Calculated properties

crystal	space group	system	method	remark	result	experiment
Ir3SmB	Pm-3m	-1.5% isotropic strain within the (001) plane	PET-OMat-S (machine-learned potential)	-	volume 15.2 Å³/atom	-
RbTl2AsF6	Fm-3m	-	LAK	-	volume 20.1 Å³/atom	-
InCuI4	C2/m	-	r2SCAN	-	computed smallest direct gap 0.407 eV	-
beta-chromium heminitride	P-31m	P = 4 GPa	r2SCAN	-	lattice constant a 4.743 Å; lattice constant c 4.366 Å; density 6.911 g/cm³; mean distance to the nearest neighbour 1.907 Å; shortest distance from N to its first shell of neighbours 1.900 Å; longest distance from N to its first shell of neighbours 1.929 Å	Cr2N (hexagonal, P-31m) at ambient pressure: a = 4.806, c = 4.478 Å, density 6.51 g/cm³ (theoretical density)
NiCoGeSi3	R3m	-	r2SCAN-L	-	density of states within about 0.2 eV of the Fermi level 0.205 states/eV per atom	-
zirconium disulphide	P63mc	+1% isotropic strain within the (0001) plane	MACE-MPA-0+D3(BJ) (machine-learned potential)	-	volume 22.7 Å³/atom	-
C13H10N4O5	C2	-3% isotropic strain within the (010) plane	HISS	-	computed band gap 3.27 eV	-
HgSn4PbSe6	P2/m	+3% isotropic strain within the (010) plane	MACE-MPA-0 (machine-learned potential)	-	energy relative to the unstrained cell 9.071 meV/atom; mean in-plane stress, positive in tension 1.750 GPa	-
ZnPt	Pmmn	in the PtAg lattice	PET-OMAD-S (machine-learned potential)	-	bulk modulus 112 GPa	-
Zn7Ru	Fm-3m	[001] axis strained uniaxially by +1%	PET-MAD-S 1.6 (machine-learned potential)	-	volume 13.8 Å³/atom	-
COTe	R3m	[11-20] axis strained uniaxially by -1%	optB88-vdW	doubtful: the differences between the cells may be largely numerical noise or rounding	lowest optical phonon at the zone centre (negative if imaginary) 73.29 cm⁻¹	-
rhombohedral barium bismuth oxide	-	-	RPA@r2SCAN	-	energy of formation -2.01 eV/atom	-
Bi4CuAu4	I-42m	P = 6 GPa	PBEsol	-	volume 22.2 Å³/atom	-
Ge3Sn2S3Te2	Cm	-	HSE06	-	computed band gap 0.43 eV	-
PtSSe	P3m1	-	LDA	-	density of states within about 0.4 eV of the Fermi level 0.213 states/eV per atom	-
SnC2N2Se2	P-1	-	PBE0-1/3	-	computed band gap 4.08 eV	-
Pt2HfSe6	C2/m	-	r2SCAN+D3(BJ)	-	mean electron mass 0.60 m_e	-
CsCl-type InRh	Pm-3m	-	PBEsol+DMFT	-	largest lasting moment of a d shell in the paramagnet 0.084 μB; largest instantaneous moment of a d shell 1.143 μB; mass enhancement of the quasiparticles 1.139	-
AlIn4Sb4As	I-4m2	-	HSE06	-	computed band gap 0.51 eV	-
TaVCTe2	P3m1	-	PBEsol+DMFT	-	largest lasting moment of a d shell in the paramagnet 0.148 μB; largest instantaneous moment of a d shell 1.826 μB; mass enhancement of the quasiparticles 1.159	-
Pd2In	C2/m	-	PET-OMat-S (machine-learned potential)	-	volume 17.0 Å³/atom	-
Na2H11PO8	Pmn21	[100] axis strained uniaxially by +1.5%	PET-OMat-S+D3(BJ) (machine-learned potential)	-	volume 9.5 Å³/atom	unstrained Na2H11PO8 (Pmn21): volume 9.40 Å³/atom (diffraction)
PbSnSeTe	P4/nmm	+0.75% isotropic strain within the (001) plane	rev-vdW-DF2	-	strain normal to the (001) plane -0.070 %	-
NiPt2CoMn2	P4mm	-	PBEsol	not the ground state	elastic constant C13 176.6 GPa; elastic constant C33 252.4 GPa; elastic constant C44 114.2 GPa; largest spin moment on one atom 3.651 μB; Poisson's ratio (Hill average) 0.320; longitudinal speed of sound in a polycrystal 4.793 km/s	-
Be2Br3I	Cm	-	MACE-MPA-0+D3(BJ) (machine-learned potential)	-	shear modulus (Hill average) 6.87 GPa; Young's modulus (Hill average) 16.60 GPa; Poisson's ratio (Hill average) 0.209	-
Sc2Ba2S5	Ima2	-	BLYP	-	computed band gap 1.49 eV	-
Al5CuAgPt	P3m1	-	MACE-MPA-0 (machine-learned potential)	-	elastic constant C11 141.2 GPa; elastic constant C12 100.8 GPa; elastic constant C13 62.64 GPa; elastic constant C33 124.1 GPa; elastic constant C44 12.29 GPa	-
ScAuTe2	I-42d	-	vdW-DF3-opt1	-	computed band gap 0.93 eV	-
Pt3S2Se2Te2	P3m1	-	r2SCAN+D3(BJ)	-	density of states within about 0.2 eV of the Fermi level 0.344 states/eV per atom	-
Pt2NbLi	P4/mmm	+1% isotropic strain within the (001) plane	WC	-	computed band gap 0.00 eV	-
kotulskite (palladium monotelluride)	P63/mmc	sheared by +0.75% between the [1-100] and [0001] axes	PBEsol	-	density of states within about 0.2 eV of the Fermi level 0.475 states/eV per atom; mean Fermi velocity 6.006 10⁵ m/s; energy relative to the unstrained cell 0.052 meV/atom; shear stress 0.144 GPa	-
TiTaCoSi2	I-4m2	-	r2SCAN	doubtful	volume 15.2 Å³/atom	-